When orthorhombic HgTe3Zn2 (Imm2, No. 44) is calculated with AM05, the electron effective mass m* is 0.04 m0. We ran optB88-vdW on tetragonal FeLuSi (P4/nmm, No. 129) and found that its D(E) averaged from about 0.2 eV below to about 0.2 eV above E_F is 0.755 states/eV per atom. We ran PBEsol on tetragonal InNi3 (I4/mmm, No. 139) and found that its Debye temperature from elastic wave velocities is 355.2 K. As measured, InNi3 (P63/mmc) has a Debye temperature of 297 K (single crystal, calorimetric, low-temperature specific heat). We ran PBEsol on monoclinic ordered Cd0.4Hg0.6Se0.4Te0.2S0.4 (Pm, No. 6) (at 1.5 gigapascals) and found that its volume per atom is 27.6 A^3/atom. We ran r2SCAN on rhombohedral Al4Rh2Ru (R3m, No. 160) (+2% biaxial strain in (0001), no Poisson relaxation) and found that its average nearest-neighbor distance ⟨d_NN⟩ is 2.557 angstrom, its shortest Al–neighbor distance in the first coordination shell is 2.549 angstrom and its maximum distance from Al to its first-shell neighbors is 2.904 angstrom. We ran DSH on orthorhombic ordered Rb0.25K0.75I (Cmmm, No. 65) and found that its calculated min. direct gap is 6.440 eV. When triclinic Ge3NiPt2Ti2Zr (P1, No. 1) (P1-ordered, unlike-pair fraction 56%) is calculated with PBEsol, the directionally averaged hole effective mass (harmonic mean) is 0.732 m0, the G_H is 70.04 GPa, the E_VRH is 183.4 GPa, the maximum zone-centre vibrational frequency of the computational cell is 295.7 cm-1, the relative energy vs. Cm ordering is -2.533 meV atom⁻¹ and the Poisson's ratio (Voigt–Reuss–Hill average) is 0.309. We ran mBEEF on tetragonal AuNiPd6 (P4/mmm, No. 123) (without spin polarization) (remark: doubtful: it includes the strain energy of another functional's geometry) and found that its total energy minus that of the run with ferromagnetic starting moments is 410.7 meV per Ni atom. We ran r2SCAN on cubic EuHg (Pm-3m, No. 221) and found that its total magnetic moment per atom is 3.57 μB per atom. When 2H-CuO2Sc (P63/mmc, No. 194) is calculated with HLE17, the calculated energy gap is 3.03 eV. As measured, CuO2Sc (phase not stated) has an optical gap of 3.3 eV. When trigonal Co3Hf2Si4 (P-3m1, No. 164) is calculated with PET-OMat-S (machine-learned potential), the volume per atom is 15.2 A^3/atom. We ran r2SCAN on Ga4AlBAs6 (P3m1) and found that its incompressibility is 79 GPa. We ran HSE06 on tetragonal CIn2S (I-42d, No. 122) and found that its calculated min. direct gap is 1.548 eV and its median optical transition energy E_med is 5.915 eV. When trigonal HfS2Se4Zr2 (P3m1, No. 156) (+0.75% isotropic strain within the (0001) plane) is calculated with PBEsol0, the calculated energy gap is 1.71 eV. When tetragonal Cr2CuNi (P4/mmm, No. 123) is calculated with PBEsol+DMFT, the maximum long-time d-shell magnetic moment in the paramagnetic phase is 0.638 μB, the maximum short-time (τ = 0) d-shell moment is 2.162 μB and the quasiparticle mass renormalisation is 1.610. We ran HSE06+D3 on monoclinic C5H8Te3 (C2/c, No. 15) and found that its calculated energy gap is 1.62 eV. When monoclinic C6H14N4O6 (P21/c, No. 14) is calculated with HSE06+D3, the length of lattice vector a is 5.036 angstrom, the b is 10.40 angstrom, the length of lattice vector c is 10.17 angstrom, the ρ_calc is 1.532 g/cm³, the average nearest-neighbor distance ⟨d_NN⟩ is 1.102 angstrom and the β angle of the conventional unit cell is 104.3 degrees. Experiment gives C6H14N4O6 (P21/c) a = 5.108, b = 10.539, c = 10.223 Å (200 K, X-ray diffraction, on the paper's own axes). When CdGeBr4 (C2/m) is calculated with DD-PBE0, the calculated min. direct gap is 3.960 eV. When hexagonal GaPdU (P-62m, No. 189) is calculated with BEEF-vdW, the calculated energy gap is 0.00 eV. We ran r2SCAN on Zr2CdAl (P4/mmm) and found that its incompressibility is 98 GPa. When tetragonal Cr7V (P4/mmm, No. 123) is calculated with PBEsol, the lowest zone-center optical phonon frequency (negative if imaginary) is 192.6 cm-1. We ran r2SCAN on cubic CuSn3 (Pm-3m, No. 221) (at the lattice parameters of CuIn3) (remark: doubtful) and found that its D(E) averaged from about 0.2 eV below to about 0.2 eV above E_F is 0.313 states/eV per atom and its avg. Fermi velocity v_F is 10.22 10⁵ m/s. When orthorhombic Cr2GeMo (Ama2, No. 40) (-2% isotropic strain within the (010) plane) is calculated with LDA, the D(E) averaged from about 0.2 eV below to about 0.2 eV above E_F is 0.685 states/eV per atom. When orthorhombic Fe3InPt4 (Pmmm, No. 47) is calculated with HSE06, the calculated energy gap is 0.00 eV.